Simulation summary

We ran hybrid DFT (HSE06) on SrGa4 (I4/mmm) and found that its softest optical mode frequency at q = 0 (negative if unstable) is -36.76 cm^-1. We ran DFT (r2SCAN) on VNi6Bi (P4/mmm) (-3% biaxial strain in the (001) plane, other dimensions held) and found that its E(ε) − E(0) is 31.13 meV atom⁻¹ and its direction-averaged in-plane stress σip (positive for tension) is -14.87 GPa. We ran GFN1-xTB (tight binding) on Ga3P2As (P3m1, trigonal) (+3% isotropic strain within the (0001) plane) and found that its E(ε) − E(0) is 16.58 meV atom⁻¹ and its direction-averaged in-plane stress σip (positive for tension) is 3.691 GPa. We ran AM05 on tetragonal MnN and found that its N(E) within ~0.4 eV of EF is 0.455 states/eV per atom and its max. atomic spin moment ms is 3.142 μB. When MnN (theta-MnN, tetragonally distorted NaCl type, I4/mmm) is measured, the ordered moment is 3.3 μB (for Mn, 300 K, neutron powder diffraction). We ran DFT (r2SCAN) on Al3PAsSb (Cm, monoclinic) and found that its softest optical mode frequency at q = 0 (negative if unstable) is 84.48 cm^-1, its directionally averaged lattice thermal conductivity κL at 300 K is 36.73 W/(m K) and its mean phonon thermal conductivity κph at 300 K, excluding phonon-isotope scattering is 37.27 W/(m K). We ran DFT (PBEsol) on CuGa3As2Se2 (P-4m2, tetragonal) (pressure: 3 GPa) (remark: doubtful: the gap is so narrow that the bands may be crossed or inverted) and found that its calculated Eg is 0.1 eV. We ran hybrid DFT (HSE06) on ZrAgGa2 (P4/mmm, tetragonal) and found that its volume per atom is 18 Å³ per atom. We ran MACE-MPA-0 (machine-learned potential) on CuAu-ordered CuInS2 (P-4m2, tetragonal) and found that its volume per atom is 22 Å³ per atom. When CuInS2 (I-42d) is measured, the volume is 21.22 Å³/atom (diffraction). We ran SevenNet-l3i5 (machine-learned potential) on PbFCl-type LaSeF (P4/nmm) and found that its bulk elastic modulus is 86 GPa. When MgZnGeS4 (I-4) (-2.4% uniaxial strain along [110]) is calculated with DFT (PBEsol), the volume per atom is 21 Å³ per atom. We ran DFT (PBEsol) on NbNiCuAl (F-43m) (on the lattice of ZrNiCuAl) and found that its net spin moment is 0.0 μB/atom. When AuInSe2 (P1, triclinic) is calculated with DFT (PBEsol), the average ε∞ is 10.08 and the long-wavelength refractive index n∞ averaged over polarisation directions is 3.175. We ran DFT (r2SCAN) on BaMgGa3 (I-4m2) (remark: without LO-TO splitting) and found that its ω_max(Γ) is 232 cm^-1. When Sr2Ag6AlGa3 (P-6m2, hexagonal) is calculated with PET-OMat-S (machine-learned potential), the volume per atom is 21 Å³ per atom. We ran DFT (r2SCAN) on Lu2Ge2O7 (C2/m) and found that its static dielectric constant is 14. We ran DFT (PBEsol) on KRhS2 (R-3m, rhombohedral) and found that its softest optical mode frequency at q = 0 (negative if unstable) is 113.6 cm^-1. When SrCa2Sb2 (P-3m1, trigonal) is calculated with DD-r2SCANH, the calculated min. direct gap is 2.771 eV. When In2Ga2Al3As7 (R3m) (on the lattice of In2Ga2Al3P7) is calculated with DFT (r2SCAN), the average nearest-neighbor distance ⟨dNN⟩ is 2.392 Å and the mean As-site bond distance (CN = 4) is 2.425 Å. When Cu4Sn (I4/m, tetragonal) is calculated with DFT (PBEsol), the softest optical mode frequency at q = 0 (negative if unstable) is 104.5 cm^-1. We ran PBEsol+DMFT on 1T-VS2 (P-3m1, trigonal) ([11-20], [0001] shear strain component = +3.38%) and found that its largest long-lived d-shell local moment in the paramagnetic state is 0.452 μB, its max. d-shell μ_inst is 1.836 μB and its quasiparticle mass enhancement factor m*/mb is 1.439. We ran r2SCAN+D3(BJ) on HfPt4Se9Te (P3m1, trigonal) (+1.6% isotropic strain within the (0001) plane) and found that its N(E) within ~0.4 eV of EF is 0.240 states/eV per atom, its E(ε) − E(0) is 5.795 meV atom⁻¹ and its direction-averaged in-plane stress σip (positive for tension) is 2.513 GPa. When PdCuO2 (R-3m, rhombohedral) is calculated with DFT (LDA), the ΘD (elastic) is 399.2 K. We ran DFT (r2SCAN) on Li2TlAsI6 (R-3, rhombohedral) and found that its volume per atom is 38 Å³ per atom. We ran rMS-RPBEl on Al2NP (Pmn21, orthorhombic) (-1.5% isotropic strain within the (001) plane) and found that its calculated min. direct gap is 0.523 eV.